DFT results

We ran PBE0@PBE on SrHfC3N6 [#146] (+0.75% [0001]/[1-100] shear strain) and found that its calculated direct band gap is 5.790 eV.

We ran DFT (PBE) on ReRu2Si [#225] (lattice fixed to that of CrRu2Si) and found that its net magnetic moment μ is 0.3 μB per atom.

When type-VIII clathrate Si is calculated with EDIP (force field), the V/N is 23 A^3/atom. In the lab, Si (Fd-3m) shows a volume of 20.02 Å³/atom (298 K, diffraction).

When clausthalite (PbSe) ((110)-plane biaxial strain: -0.8%) is calculated with GFN1-xTB (tight binding), the V/N is 26 A^3/atom. When unstrained PbSe (Fm-3m) is measured, the volume is 28.45 Å³/atom (120 K, diffraction).

We ran SevenNet-0 (machine-learned potential) on Li8PbGeO8 [#38] and found that its bulk modulus B0 is 67 GPa.

We ran DFT (LDA) on SrMg2N2 [#99] (remark: doubtful: it includes the strain energy of another functional's geometry) and found that its ΔHf is -0.9 eV atom⁻¹.

We ran rev-vdW-DF2 on S [#154] ((0001)-plane biaxial strain: +1.5%) and found that its V/N is 24 A^3/atom. As measured, unstrained S (Fddd) has a volume of 26.15 Å³/atom (293 K, diffraction).

We ran WC on face-centered cubic Pd and found that its N(E) within ~0.2 eV of EF is 2.139 states/eV per atom and its mean carrier speed at the Fermi energy is 2.956 10⁵ m/s.